- HfFeC in #189: r²SCAN normalized volume derivative of the magnetic moment, (V/M)(dM/dV) 3.92, hydrostatic bulk modulus 223 GPa
- Eu2TeF2 in #139: r²SCAN net magnetization 2.80 μ_B/atom
- Ta2CrB6 in P6/mmm: r²SCAN imaginary part of the interband dielectric function at 3 eV 12, imaginary part of the interband dielectric function at 5 eV 8.8
- SnSb2Te4 in #63: r2SCAN+rVV10 cell volume per atom 32.9 Å^3/atom; vs observed: SnSb2Te4 (R-3m): volume 31.94 Å³/atom (diffraction)
- AgSb2S4 in #15: r²SCAN Ag-4d N(EF) per eV per Ag atom 0.12, Sb-5s N(EF) per eV per Sb atom 0.24, Sb-5p N(EF) per eV per Sb atom 0.024, S-3p N(EF) per eV per S atom 0.42
- HfTiSe4 in P2/m: r2SCAN+rVV10 bulk-to-shear modulus ratio 1.43, longitudinal wave velocity 3.33 km s⁻¹, shear wave velocity 2.00 km s⁻¹, Debye sound velocity vD 2.22 km s⁻¹, Debye temperature θD 230 K, κL,min 0.50 W/(m·K)
- Tb3Fe5O12 in Ia-3d: r2SCAN+U principal component of the electric field gradient at the oxygen site 3.13 ×10²¹ V/m², quadrupole asymmetry parameter for oxygen 0.72, magnitude of CQ(O) 1.94 MHz, position of the highest-frequency peak in the oxygen NQR spectrum 0.536 MHz
- Sr3Au4In2 in C2/m: r²SCAN Re εr at 633 nm wavelength -3.8, imaginary part of the relative permittivity at 633 nm 14
- HfTe in #62: r²SCAN colour parameter L* 71, color coordinate a* -2, b* value 1, chroma in the CIE L*a*b* colour space 2
- ordered Rb0.5Li0.5HgF4 in #2: r²SCAN NN Li–F separation 1.90 Å, NN Hg–F separation 2.05 Å, NN Rb–F separation 2.73 Å
- LaSn5 in #71: r²SCAN K0 56 GPa
- CaCO3·H2O in P31: r2SCAN+rVV10 band-gap shift per unit pressure 129 meV/GPa, computed volume deformation potential of the band gap aV -7.48 eV, computed hydrostatic deformation potential of the lowest direct gap (dE/d ln V) -7.69 eV, hydrostatic bulk modulus 57.8 GPa
- RbK2MnCl6 in #14: r2SCAN+U+rVV10 formation energy -1.85 eV per atom
- CaPd5 in #191: r²SCAN K0 129 GPa
- La3Zn2Al in #164: r²SCAN La-5d N(EF) per eV per La atom 1.41, La-4f N(EF) per eV per La atom 0.15, Zn-3d N(EF) per eV per Zn atom 0.018, Al-3p N(EF) per eV per Al atom 0.65
- HgCdPo2 in R3m: r2SCAN+rVV10 imaginary part of the interband dielectric function at 3 eV 7.2, imaginary part of the interband dielectric function at 5 eV 6.5